{"formula": "BeHgZn2Te4", "sg": "Pm", "case": "neutral Te interstitial, 32-atom cell", "xc": "r2SCAN+rVV10", "calculated widest gap near the Fermi level [eV]": 1.278, "calculated gap between filled and empty levels [eV]": 1.278}
{"formula": "Al₄TaNb₃O₁₆", "sg": "Immm", "case": "Sc_{Al} defect (site 1 of 2), 1 in 4", "xc": "HSEsol", "calculated widest gap near the Fermi level [eV]": 3.204, "calculated gap between filled and empty levels [eV]": 3.204}
{"formula": "Zr₃Ge₃N₈", "sg": "C2", "case": "Al_{Ge} defect (site 2 of 2), 1 in 6", "xc": "vdW-DF2", "calculated widest gap near the Fermi level [eV]": 1.636, "calculated gap between filled and empty levels [eV]": 0.000}
{"formula": "Al₅P₄As", "sg": "I4̄m2", "xc": "mBJ", "calculated widest gap near the Fermi level [eV]": 2.274, "calculated gap between filled and empty levels [eV]": 2.274}
{"formula": "Bi2Te3", "case": "neutral Bi-on-Te antisite (6-fold site) in a sheet, 35-atom cell", "xc": "GGA-PBE", "calculated widest gap near the Fermi level [eV]": 0.668, "calculated gap between filled and empty levels [eV]": 0.000}
{"formula": "In2Ga2Se3Te", "sg": "R3m", "case": "neutral Te-on-Se antisite (site 3 of 3), 32-atom cell", "xc": "HSEsol", "calculated widest gap near the Fermi level [eV]": 0.729, "calculated gap between filled and empty levels [eV]": 0.729}
{"formula": "Mg₃Ag₂Te₄", "sg": "P4̄3m", "case": "Se_{Te} defect, 1 in 16", "xc": "GGA-PBEsol", "calculated widest gap near the Fermi level [eV]": 0.812, "calculated gap between filled and empty levels [eV]": 0.812}
{"formula": "SbAlSe₃", "sg": "P3m1", "case": "Ti_{Sb} defect, 14.3% Ti", "xc": "HSEsol", "remark": "doubtful", "calculated widest gap near the Fermi level [eV]": 1.377, "net spin moment of the cell [μB]": 1, "largest spin moment on one atom [μB]": 0.856}
{"formula": "BaSrTi₂O₆", "sg": "Amm2", "case": "N_{O} defect (site 3 of 3), 16.7% N", "measured": "Ba0.5Sr0.5TiO3 (alloy, Pm-3m): optical gap 3.96 eV (film)", "xc": "PBE0", "calculated widest gap near the Fermi level [eV]": 1.058, "net spin moment of the cell [μB]": 1, "largest spin moment on one atom [μB]": 0.583}
{"formula": "Zr₂Sn₂S₇Se", "sg": "Cm", "case": "V_{S}× defect (site 3 of 5), 24-atom cell", "xc": "HSE06@PBE", "calculated widest gap near the Fermi level [eV]": 0.951, "calculated gap between filled and empty levels [eV]": 0.951}
{"formula": "K₂CdSiSe₄", "sg": "I4̄", "xc": "RPBE", "calculated widest gap near the Fermi level [eV]": 2.139, "calculated gap between filled and empty levels [eV]": 2.139}
{"formula": "GeSi₂", "sg": "C2/m", "xc": "GGA-PBEsol", "calculated widest gap near the Fermi level [eV]": 0.452, "calculated gap between filled and empty levels [eV]": 0.452}
{"formula": "NiS2O8", "sg": "R3", "xc": "HSEsol", "calculated widest gap near the Fermi level [eV]": 1.376, "calculated gap between filled and empty levels [eV]": 1.376}
{"formula": "K2PdC2", "sg": "P-3m1", "case": "neutral Pd vacancy, 30-atom cell", "measured": "K2PdC2 (P-3m1): optical gap 2.55 eV (at the absorption edge's inflection point, at an unstated temperature, by diffuse reflectance, on a powder)", "xc": "GGA-PBE", "calculated widest gap near the Fermi level [eV]": 1.560, "calculated gap between filled and empty levels [eV]": 1.560}
{"formula": "ScCu₂InO₄", "sg": "P3̄m1", "xc": "BLYP", "calculated widest gap near the Fermi level [eV]": 0.791, "calculated gap between filled and empty levels [eV]": 0.791}
{"formula": "MgZn₂Te₃", "sg": "P3m1", "case": "P_{Te} defect (next to 1 Mg and 3 Zn), 8.33% P", "xc": "HSE", "calculated widest gap near the Fermi level [eV]": 2.141, "calculated gap between filled and empty levels [eV]": 0.000}
{"formula": "Sn₂GeSiO₈", "sg": "C2/m", "xc": "rSCAN", "calculated widest gap near the Fermi level [eV]": 2.388, "calculated gap between filled and empty levels [eV]": 2.388}
{"formula": "InAl5N6", "sg": "Cm", "case": "neutral N vacancy (site 6 of 6), 36-atom cell", "xc": "GGA-PBEsol", "remark": "doubtful: the moment doesn't fit the electron count, so bands are partly filled on this k-mesh", "calculated widest gap near the Fermi level [eV]": 2.241, "calculated gap between filled and empty levels [eV]": 0.000}
{"formula": "SiGe₂N₄", "sg": "I4̄2d", "case": "Ga_{Ge} defect, 1 in 8", "xc": "r²SCAN", "calculated widest gap near the Fermi level [eV]": 2.892, "calculated gap between filled and empty levels [eV]": 0.000}
{"formula": "HfSnSiGeO8", "sg": "I-4m2", "case": "neutral H interstitial, 24-atom cell", "xc": "LDA", "calculated widest gap near the Fermi level [eV]": 2.130, "calculated gap between filled and empty levels [eV]": 0.000}
{"formula": "Mg2GaAl3O8", "sg": "R-3m", "case": "neutral Al vacancy, 28-atom cell", "xc": "r2SCAN+D3(BJ)", "calculated widest gap near the Fermi level [eV]": 4.126, "calculated gap between filled and empty levels [eV]": 0.000}
{"formula": "GaAl2N3", "sg": "P3m1", "measured": "GaAl2N3 (alloy, P63mc): band gap 4.87 eV (film, optical transmittance and reflectance)", "xc": "HSE", "calculated widest gap near the Fermi level [eV]": 4.499, "calculated gap between filled and empty levels [eV]": 4.499}
{"formula": "cubic GaAs", "measured": "band gap 1.4 eV (cubic, 298 K)", "xc": "HSE06@PBE", "calculated widest gap near the Fermi level [eV]": 1.108, "calculated gap between filled and empty levels [eV]": 1.108}
{"formula": "zinc-blende GaP", "sg": "F-43m", "case": "neutral Ga vacancy, 32-atom cell", "measured": "GaP (F-43m): band gap 2.24 eV (p-type)", "xc": "GGA-PBEsol", "remark": "doubtful: the moment doesn't fit the electron count, so bands are partly filled on this k-mesh", "calculated widest gap near the Fermi level [eV]": 1.196, "calculated gap between filled and empty levels [eV]": 0.000}
{"formula": "Zn₃S₂Se", "sg": "P3m1", "case": "Bi_{Se} defect (site 1 of 2), 1 in 8", "xc": "r²SCAN", "remark": "doubtful: the moment doesn't fit the electron count, so bands are partly filled on this k-mesh", "calculated widest gap near the Fermi level [eV]": 0.555, "calculated gap between filled and empty levels [eV]": 0.000}
{"formula": "GaAlSb₂", "sg": "R3m", "xc": "HSE06@PBE", "calculated widest gap near the Fermi level [eV]": 1.164, "calculated gap between filled and empty levels [eV]": 1.164}
{"formula": "MgZnO₂", "sg": "P3m1", "case": "N_{O} defect (next to 3 Mg and 1 Zn), 1 in 18", "measured": "Mg0.5Zn0.5O (alloy): band gap 4.5 eV (film, metastable solid solution)", "xc": "GGA-PBE", "calculated widest gap near the Fermi level [eV]": 1.123, "calculated gap between filled and empty levels [eV]": 0.259}
{"formula": "GaAl₆As₅Sb₂", "sg": "Cm", "xc": "HSE06@PBE", "calculated widest gap near the Fermi level [eV]": 0.872, "calculated gap between filled and empty levels [eV]": 0.872}
{"formula": "K2NiF4", "sg": "I4/mmm", "xc": "GGA-PBE", "remark": "doubtful", "calculated widest gap near the Fermi level [eV]": 1.999}
{"formula": "rutile GeO2", "sg": "P42/mnm", "case": "N substituting for O, 1 in 16", "measured": "undoped GeO2 (rutile, P42/mnm): band gap 4.68 eV (10 K, optical absorption)", "xc": "GGA-PBEsol", "calculated widest gap near the Fermi level [eV]": 0.667, "calculated gap between filled and empty levels [eV]": 0.626}
{"formula": "ScGaAl₂O₆", "sg": "R3", "xc": "GLLB-SC", "calculated widest gap near the Fermi level [eV]": 7.128, "calculated gap between filled and empty levels [eV]": 7.128}
{"formula": "Hf₂TiS₆", "sg": "P3̄m1", "case": "In_{Hf} defect, 12.5% In", "xc": "HSE", "calculated widest gap near the Fermi level [eV]": 0.764, "calculated gap between filled and empty levels [eV]": 0.000}